Computed values

Au4Al3 (I4/mmm) / r²SCAN / a: 3.475 Å / lattice constant c: 19.10 Å / density: 12.51 g/cm^3 / ⟨dNN⟩: 2.626 Å
Ca2MgAl3 (R-3m) / r²SCAN / a: 5.792 Å / lattice constant c: 14.04 Å / density: 2.265 g/cm^3 / ⟨dNN⟩: 3.040 Å
Cu3Au-type Ni3In / r²SCAN / a: 3.699 Å / density: 9.546 g/cm^3 / ⟨dNN⟩: 2.615 Å / shortest Ni–neighbor distance in the first coordination shell: 2.615 Å / longest Ni bond length in the first coordination shell: 2.615 Å [measured: a = 3.75 Å (powder)]
PbSn4Te5 (R-3m) / r²SCAN / a: 4.529 Å / lattice constant c: 55.49 Å / density: 6.672 g/cm^3 / ⟨dNN⟩: 3.194 Å
RbKNa2SeS (Imm2) / r²SCAN / a: 6.683 Å / lattice constant b: 6.702 Å / lattice constant c: 15.25 Å / density: 2.738 g/cm^3 / ⟨dNN⟩: 3.004 Å
K2TaNbO6 (Imm2), -1% isotropic strain within the (010) plane / r²SCAN / a: 5.619 Å / lattice constant b: 7.998 Å / lattice constant c: 5.631 Å / density: 5.880 g/cm^3 / out-of-plane strain ε⊥ for the (010) orientation: 0.485 %
VInSbF6 (P3) / r2SCAN+rVV10 / a: 5.843 Å / lattice constant c: 4.891 Å / density: 4.610 g/cm^3 / ⟨dNN⟩: 2.079 Å / shortest V–neighbor distance in the first coordination shell: 2.033 Å / longest V bond length in the first coordination shell: 2.135 Å
Si2CGe (Fmm2) / r²SCAN / a: 3.493 Å / lattice constant b: 8.848 Å / lattice constant c: 8.467 Å / density: 3.574 g/cm^3 / ⟨dNN⟩: 1.958 Å / mean C–neighbor distance (4 nearest neighbors): 1.991 Å
Ba2SrPbTe4 (P2/m) / r²SCAN / a: 8.376 Å / lattice constant b: 4.841 Å / lattice constant c: 8.394 Å / density: 5.587 g/cm^3 / ⟨dNN⟩: 3.385 Å / conventional unit cell angle β: 109.5 degrees
HfIr2Ga (I4/mmm) / r²SCAN / a: 4.188 Å / lattice constant c: 7.104 Å / density: 16.86 g/cm^3 / ⟨dNN⟩: 2.746 Å / shortest Hf–neighbor distance in the first coordination shell: 2.746 Å / longest Hf bond length in the first coordination shell: 2.962 Å
Te2Se (P63mc) / r2SCAN+D3(BJ) / a: 4.073 Å / lattice constant c: 12.68 Å / density: 6.091 g/cm^3 / ⟨dNN⟩: 2.901 Å / shortest Se–neighbor distance in the first coordination shell: 2.849 Å / longest Se bond length in the first coordination shell: 2.849 Å
spinel germanium nitride, uniaxially strained by +1.5% along [111] / r²SCAN / a: 8.247 Å / density: 6.489 g/cm^3 / ⟨dNN⟩: 1.928 Å / shortest Ge–neighbor distance in the first coordination shell: 1.897 Å / longest Ge bond length in the first coordination shell: 1.998 Å / mean transverse normal strain: -0.179 % [measured: unstrained Ge3N4 (γ, spinel, Fd-3m): a = 8.213 Å, density 6.57 g/cm³]